Calculated properties

compound, space group, system, observed, theory, remark, result
PbGeS2Se2, -, freestanding sheet, -, HSEsol, -, theoretical energy gap 0.00 eV
BaPd2Bi2, "P4/mmm, No. 123", -, -, PBEsol, -, "crystal density 9.575 g cm⁻³; mean nearest-neighbor separation 2.942 angstrom; lattice parameter a 4.575 angstrom; unit-cell parameter c 6.364 angstrom; ⟨d_NN⟩ (Bi site, 6-fold coordination) 2.910 angstrom"
ordered PbCl0.4Br1.6, "P4/n, No. 85", -, -, PBEsol, doubtful, conduction-band effective mass 0.53 mₑ
SiGe, Pmma, "+3% biaxial strain in the (010) plane, other dimensions held", -, PBEsol, -, mean nearest-neighbor separation 2.437 angstrom; minimum distance from Si to its nearest neighbors 2.430 angstrom; longest Si–X distance (X = first-shell neighbor) 2.444 angstrom
ordered In0.25Ga0.5Al0.25As, "R3m, No. 160", -, -, PBE0+D3(BJ), -, "theoretical direct gap E_g,dir 1.391 eV"
chalcopyrite ZnSnP2, I-42d, +2.4% biaxial strain in the (100) plane, -, PBEsol, -, hole effective mass (harmonic mean over directions) 0.113 mₑ; E_strained − E_unstrained 8.059 meV/atom; mean in-plane stress σ_∥ (positive = tensile) 2.402 GPa
K2Br3, "R-3c, No. 167", -, -, r2SCAN, doubtful: it includes the strain energy of another functional's geometry, formation energy -1.46 eV atom⁻¹
spinel copper thiochromite, -, at 5 GPa, "CuCr2S4 (spinel, Fd-3m) at ambient pressure: saturation moment per atom = 0.654 μB (4 K)", PBEsol, -, net magnetic moment μ 0.72 Bohr magnetons per atom
Sb2Al3P2As3, "R3m, No. 160", -, -, r2SCAN, -, density of states within about 0.2 eV of the Fermi energy 0.214 states/eV per atom
MnPd2, "Pnma, No. 62", -2% isotropic strain within the (001) plane, -, PBEsol, -, net magnetic moment μ 0.00 Bohr magnetons per atom
Fe2CoNi, "P4/mmm, No. 123", -2.25% isotropic strain within the (001) plane, -, PBE, -, net magnetic moment μ 1.99 Bohr magnetons per atom
CoRuAl2, "P4/mmm, No. 123", under uniaxial strain of -1.5% in the [001] direction, -, PBEsol, -, lowest zone-centre optic mode frequency (negative when imaginary) 183.7 cm-1
SrCr2As2, "I4/mmm, No. 139", -, -, BLYP, -, net magnetic moment μ 0.00 Bohr magnetons per atom
NbMoAl10, "R-3, No. 148", -, -, SevenNet-0 (machine-learned potential), -, formation energy -0.30 eV atom⁻¹
ScBN2, P3m1, on the lattice of AlBN2, -, optB88-vdW, -, "theoretical direct gap E_g,dir 2.114 eV"
ordered Cd0.2Mg0.8S0.6Se0.4, "R3m, No. 160", -, -, r2SCAN+rVV10, -, hole effective mass (harmonic mean over directions) 0.669 mₑ
Ge5SnO6, -, freestanding sheet, -, PBE, -, "theoretical direct gap E_g,dir 2.936 eV"
SrZrSe3, P63/mmc, at 1.5 GPa, -, PBEsol, doubtful, density of states within about 0.2 eV of the Fermi energy 0.293 states/eV per atom
zirconium tetraiodide, "P-43m, No. 215", -, -, r2SCAN+D3(BJ), -, lowest zone-centre optic mode frequency (negative when imaginary) 36.38 cm-1
W3Pt, "Pm-3m, No. 221", -, -, EAM (force field), -, bulk modulus 173 GPa
ordered AlP0.5Sb0.5, "R-3m, No. 166", -, -, MACE-MPA-0 (machine-learned potential), -, formation energy -0.14 eV atom⁻¹
NbMo2CN2, P-6m2, -1% biaxial strain in the (11-20) plane, -, PBEsol, -, ε_zz (z normal to the (11-20) plane) 0.583 %
Zr3Hg, "Pm-3n, No. 223", -, volume = 21.48 Å³/atom (diffraction), SevenNet-0 (machine-learned potential), -, atomic volume 22.1 A^3/atom
ordered Sn0.5Ge1.5SiN4, "Pm, No. 6", +4.5% [001]/[010] shear strain, -, HSE06, -, theoretical energy gap 3.68 eV
β-gallium oxide, -, under uniaxial strain of +2% in the [010] direction, "unstrained Ga2O3 (β, C2/m): smallest direct gap = 4.9 eV (ARPES)", LDA, -, "theoretical direct gap E_g,dir 1.803 eV"
Cs3ScBr6, "Fm-3m, No. 225", -, -, MS2, doubtful: it includes the strain energy of another functional's geometry, formation energy -1.96 eV atom⁻¹
Ag3BiSe3, "R3c, No. 161", -, -, PET-OMat-S+D3(BJ) (machine-learned potential), -, G_VRH 12.62 GPa; isotropic Young's modulus in the Voigt–Reuss–Hill (VRH) scheme 33.70 GPa; elastic tensor component C11 51.66 GPa; elastic tensor component C12 31.79 GPa; elastic tensor component C13 25.34 GPa; elastic tensor component C33 42.62 GPa
rock salt indium nitride, "Fm-3m, No. 225", -, -, PBE, -, G_VRH 95.93 GPa; isotropic Young's modulus in the Voigt–Reuss–Hill (VRH) scheme 240.3 GPa; elastic tensor component C11 254.0 GPa; elastic tensor component C12 115.5 GPa; elastic tensor component C44 119.3 GPa
Li4AgCl5, "R-3m, No. 166", -, -, r2SCAN, -, hole effective mass (harmonic mean over directions) 3.045 mₑ
CuF, F-43m, -, -, LAK, -, density of states within about 0.2 eV of the Fermi energy 1.329 states/eV per atom; average Fermi velocity 0.859 10⁵ m/s
NaSrMnO3, "Cmce, No. 64", -, -, r2SCAN, -, maximum atom-resolved spin moment 3.630 μB
TiTaWCo9, "P3m1, No. 156", under uniaxial strain of +2.4% in the [0001] direction, -, EAM (force field), -, atomic volume 12.6 A^3/atom